Computed values

Experimentally, SrKCO3F (P-6m2) has an optical gap of 6.36 eV (single crystal, UV transmission cut-off wavelength). When SrKCO3F (P-6m2) is calculated with GLLB-SC, the theoretical direct gap Eg,dir is 8.773 eV. We ran r²SCAN+D4 on In2SSe2 (P3m1) (at 1.5 GPa) and found that its theoretical E_gap is 0.34 eV. We ran PBEsol on AlGaN2 (P3m1) (+1.5% equibiaxial strain in (0001)) and found that its cell parameter a is 3.194 angstrom, its c is 15.16 angstrom, its density is 4.640 g/cm^3, its average nearest-neighbor distance ⟨dNN⟩ is 1.921 angstrom, its distance from gallium to the closest atom in its first coordination shell is 1.946 angstrom and its maximum first-shell Ga–neighbour separation r_max is 1.967 angstrom. When Co2RhTa (P4/mmm) is calculated with PBE, the B0 is 252 GPa. When Ti2CSn MAX phase (+1.6% equibiaxial strain in (0001)) is calculated with PBE, the density of states within about 0.2 eV of the Fermi energy is 0.462 states/eV per atom. When Pd3Rb2S4 (Fddd) is calculated with LAK, the hole conductivity effective mass (directional harmonic mean) is 4.568 mₑ. When PrN (Fm-3m) is calculated with r2SCAN (remark: without LO-TO splitting), the highest phonon wavenumber at q = 0 (without LO–TO splitting) is 212 cm-1. When TiSnSe4 (P-3m1) (+1.5% biaxial strain in the (0001) plane, other dimensions held) is calculated with LDA (remark: doubtful), the density of states within about 0.2 eV of the Fermi energy is 0.223 states/eV per atom. When SnSi4Ge5 (Cm) is calculated with r2SCAN, the V/N is 22.6 A^3/atom. Experiment gives ZnO (P63mc) a shear modulus of 45.6 GPa (ceramic, pore-free), a Young's modulus of 124 GPa (298 K), a C11 of 210 GPa (single crystal), a C12 of 120 GPa (zincite, single crystal, 298 K) and a C13 of 105.1 GPa (single crystal). We ran PBEsol on wurtzite zinc oxide (P63mc) and found that its shear modulus (VRH average) is 39.33 GPa, its modulus of elasticity (Hill average) is 108.3 GPa, its elastic stiffness constant C11 is 201.7 GPa, its elastic stiffness constant C12 is 125.6 GPa and its elastic stiffness constant C13 is 112.2 GPa. We ran PBEsol on silica (C2221) (+2% [001] uniaxial strain) and found that its E_strained − E_unstrained is 0.565 meV per atom and its σ (uniaxial, tension positive) is 0.773 GPa. When CuCo (P-6m2) is calculated with PBE, the V/N is 11.4 A^3/atom.